Within DD-RSH-CAM, Zn2CaAs2 (P-3m1) is found to have a calculated band gap energy E_g from DD-RSH-CAM of 1.32 eV.
Within DD-RSH-CAM, HoKO2 (R-3m) (remark: 4f levels left out) is found to have a calculated band gap energy E_g from DD-RSH-CAM of 7.34 eV.
In experiments on GaN (P63mc), the band gap is 3.4 eV (wurtzite, at Γ). GaN (gallium mononitride) was studied in DD-RSH-CAM, where its calculated band gap energy E_g from DD-RSH-CAM equals 3.69 eV.
Within DD-RSH-CAM, SnInCl3 (R-3) is found to have a calculated band gap energy E_g from DD-RSH-CAM of 3.95 eV.
Experiment gives In0.5Al0.5N (alloy, wurtzite, P63mc) an optical gap of 2.56 eV (film, sputtered on sapphire, degenerate n-type 10^20-10^21 cm-3, Burstein-Moss shifted). ordered In0.5Al0.5N (Pna2_1) was studied in DD-RSH-CAM, where its calculated band gap energy E_g from DD-RSH-CAM equals 3.24 eV.
Within DD-RSH-CAM, CsK2Sc(PO4)2 (P-3m1) is found to have a calculated band gap energy E_g from DD-RSH-CAM of 8.98 eV.
Within DD-RSH-CAM, ordered Sc0.5Al0.5N (Pmc2_1) is found to have a calculated band gap energy E_g from DD-RSH-CAM of 4.70 eV.
Ga2InAg3S6 (I-4) was studied in DD-RSH-CAM, where its calculated band gap energy E_g from DD-RSH-CAM equals 2.57 eV.
Within DD-RSH-CAM, Ca(SCN)2 (calcium thiocyanate) (C2/c) is found to have a calculated band gap energy E_g from DD-RSH-CAM of 6.04 eV.
Al2MgGeN4 (I-42m) was studied in DD-RSH-CAM, where its calculated band gap energy E_g from DD-RSH-CAM equals 5.49 eV.
Within DD-RSH-CAM, Mg3CdS4 (P-43m) is found to have a calculated band gap energy E_g from DD-RSH-CAM of 4.72 eV.
CaSnSiO5 (C2/c) was studied in DD-RSH-CAM, where its calculated band gap energy E_g from DD-RSH-CAM equals 7.29 eV.
Within DD-RSH-CAM, dolomite-type SrSn(BO3)2 (R-3) is found to have a calculated band gap energy E_g from DD-RSH-CAM of 8.01 eV.
wurtzite-derived zinc silicon nitride was studied in DD-RSH-CAM, where its calculated band gap energy E_g from DD-RSH-CAM equals 5.61 eV.
Within DD-RSH-CAM, cristobalite-type boron arsenate is found to have a calculated band gap energy E_g from DD-RSH-CAM of 9.47 eV.
As measured, AgInS2 (I-42d) has a band gap of 1.87 eV (300 K). tetragonal silver indium disulfide was studied in DD-RSH-CAM, where its calculated band gap energy E_g from DD-RSH-CAM equals 2.03 eV.
SnAg2SeS2 (Cmc2_1) was studied in DD-RSH-CAM, where its calculated band gap energy E_g from DD-RSH-CAM equals 1.48 eV.
Within DD-RSH-CAM, α-BaZr(PO4)2 (C2/m) is found to have a calculated band gap energy E_g from DD-RSH-CAM of 8.70 eV.
chalcopyrite CuBSe2 was studied in DD-RSH-CAM, where its calculated band gap energy E_g from DD-RSH-CAM equals 2.62 eV.
BeHgS2 (I-42d) was studied in DD-RSH-CAM, where its calculated band gap energy E_g from DD-RSH-CAM equals 2.99 eV.
Within DD-RSH-CAM, Ba4Bi2O (I4/mmm) is found to have a calculated band gap energy E_g from DD-RSH-CAM of 1.12 eV.
Within DD-RSH-CAM, Ag4Bi2O5 (Pnna) is found to have a calculated band gap energy E_g from DD-RSH-CAM of 3.60 eV.
In the lab, Mg0.2Zn0.8O (wurtzite, P63mc) shows a band gap of 3.58 eV (film, 300 K, UV-Vis transmittance and reflectance). Within DD-RSH-CAM, ordered Mg0.2Zn0.8O (P3m1) is found to have a calculated band gap energy E_g from DD-RSH-CAM of 4.39 eV.